Simulation summary

Compound  Space group  Case  Method  Remark  Result  measured
ZrTaTi$_2$Si$_4$  Cmmm, No. 65  -  DFT-PBEsol  -  lattice constant a 7.346 Å; lattice constant b 8.931 Å; lattice constant c 3.754 Å; density 6.476 g/cm³; mean distance to the nearest neighbour 2.617 Å; shortest distance from Ti to its first shell of neighbours 2.629 Å  -
GaAl$_6$P$_7$  Cm, No. 8  -  MACE-MPA-0+D3(BJ) (machine-learned potential)  without LO-TO splitting  highest zone-center phonon frequency 452 cm⁻¹  -
cubic perovskite lanthanum scandium oxide  -  -  DFT (r2SCAN)  doubtful: it includes the strain energy of another functional's geometry  energy relative to the I4/mcm structure 135.2 meV/atom  -
CaPbSn$_2$O$_6$  Pmm2, No. 25  -  PBE+D3(BJ)  -  mean electron effective mass 0.25 electron masses  -
PbGe$_2$SiO$_8$  Pmmm, No. 47  constrained to the SnGe$_2$SiO$_8$ lattice  DFT-PBE  -  mean distance to the nearest neighbour 1.868 Å; mean distance from the Pb site to its 6 nearest neighbours 2.052 Å  -
Li$_2$TaNbO$_6$  Pmm2, No. 25  -  DFT-PBEsol  -  density 5.163 g/cm³; mean distance to the nearest neighbour 1.935 Å; lattice constant a 3.913 Å; lattice constant b 7.826 Å; lattice constant c 4.030 Å; mean distance from the Li site to its 12 nearest neighbours 2.686 Å  -
FeNbO4  I-4m2  -  DFT-PBEsol  not the ground state; doubtful: it includes the strain energy of another functional's geometry  formation energy -2.0 eV per atom  -
CsPbI$_2$Br  Pmmm, No. 47  initial space group P21/m  revPBE  doubtful: it includes the strain energy of another functional's geometry  formation energy -1.1 eV per atom  -
Ga$_3$SbAs$_2$  P3m1, No. 156  -  DFT-PBE  -  density 5.145 g/cm³; mean distance to the nearest neighbour 2.520 Å; lattice constant a 4.182 Å; lattice constant c 10.25 Å; mean distance from the Sb site to its 4 nearest neighbours 2.632 Å  -
W$_2$Mo$_3$  C2/m, No. 12  under uniaxial strain of +1.5% in the [100] direction  DFT (r2SCAN)  -  volume 16 Å³ per atom  -
TaNbO$_5$  P2$_1$/m, No. 11  (001)-plane biaxial strain: -4.5%, cell clamped out of plane  DFT-PBE  doubtful  hole mass (harmonic mean over directions) 1.770 m_e  -
PbCdSeTe  R3m, No. 160  constrained to the PbHgSeTe lattice  PBE+D3(BJ)  -  calculated band gap 0.8 eV  -
BC$_2$N  Pmm2, No. 25  under uniaxial strain of +4.5% in the [010] direction  PBE+D3  without LO-TO splitting  highest zone-center phonon frequency 1234 cm⁻¹  -
zincblende copper monochloride  F$\bar{4}$3m, No. 216  (110) plane strained biaxially by +1.5%  CHGNet 0.3.0+D3(BJ) (machine-learned potential)  -  lowest optical phonon at the zone centre (negative if imaginary) 126.1 cm⁻¹  -
MgCdZnO3  Cm  +4.5% shear strain between [010] and [001]  PBE+D3  -  energy relative to the unstrained cell 4.140 meV/atom; shear stress 2.198 GPa  -
In$_2$GaAlO$_6$  P$\bar{6}$m2, No. 187  (0001)-plane biaxial strain: -4.5%, cell clamped out of plane  DFT-PBE  -  mean distance to the nearest neighbour 1.930 Å; shortest distance from O to its first shell of neighbours 1.835 Å; longest distance from O to its first shell of neighbours 2.147 Å  -
K$_2$BaGeO$_4$  I$\bar{4}$, No. 82  P = 12 GPa  DFT-PBEsol  -  mean electron effective mass 0.41 electron masses  -
PbAl$_2$ZrO$_6$  I$\bar{4}$2m, No. 121  -  SevenNet-0 (machine-learned potential)  -  formation energy -2.6 eV per atom  -
cupric selenide  P4/nmm, No. 129  under uniaxial strain of +0.8% in the [110] direction  PBE+D3(BJ)  -  lowest optical phonon at the zone centre (negative if imaginary) 108.9 cm⁻¹  -
4H-SiC  P63mc  -0.8% biaxial strain in the (11-20) plane  DFT-PBE  doubtful: the result may have an error that comes from the set-up or the analysis  mean electron effective mass 0.35 electron masses  unstrained SiC (4H, P63mc): electron mass 0.36 m_e (conductivity)
SnCdO$_2$  P4mm, No. 99  -  mBJ  -  calculated band gap 1.3 eV  -
Bi$_2$InSbSe$_6$  R3m, No. 160  -  PBE+D3(BJ)  -  volume 27 Å³ per atom  -
KLaSnNbO6  F-43m  at 2.5 GPa  DFT-PBEsol  -  volume 13 Å³ per atom  -
HfZrTi$_2$Se$_8$  Pmm2, No. 25  -  DFT-PBEsol  -  lattice constant a 5.171 Å; lattice constant b 5.172 Å; lattice constant c 10.50 Å; density 5.897 g/cm³; mean distance to the nearest neighbour 2.540 Å; shortest distance from Se to its first shell of neighbours 2.472 Å  -
rhombohedral CrCl3  R-3  -2.25% uniaxial strain along [11-20]  vdW-DF-C09  -  largest spin moment on one atom 2.816 μB  unstrained CrCl3 (R-3): ordered moment 2.86 μB (single crystal, for Cr, 5.5 K, single-crystal neutron diffraction)
HfPtSe$_4$  C2/m, No. 12  (100) plane strained biaxially by -2%  vdW-DF-C09  -  energy relative to the unstrained cell 6.606 meV/atom; mean in-plane stress, positive in tension -2.391 GPa  -
Hg$_2$SSe  P4/mmm, No. 123  -  rVV10  -  formation energy 0.0 eV per atom  -
tetragonal lead(II) titanate  P4mm, No. 99  (001) plane strained biaxially by +3%  r2SCANh  -  calculated smallest direct gap 2.820 eV  -
cinnabar-type mercury(II) selenide  -  (10$\bar{1}$0) plane strained biaxially by +4.5%  GW (G0W0@PBE)  -  calculated smallest direct gap 1.264 eV  unstrained HgSe (F-43m): band gap 0.0 eV (zero-gap material)
GeSSe  P1, No. 1  -  DFT (r2SCAN)  -  mean electron effective mass 0.46 electron masses  -
Si$_2$CGe  Cm, No. 8  shear strain of +1.2% between the [010] and [001] directions  DFT-PBEsol  -  mean distance to the nearest neighbour 2.026 Å; shortest distance from C to its first shell of neighbours 1.904 Å; longest distance from C to its first shell of neighbours 1.996 Å  -
BaNi4In2Si4  I-42m  -  DFT-PBE  -  net magnetic moment 0.0 μB per atom  -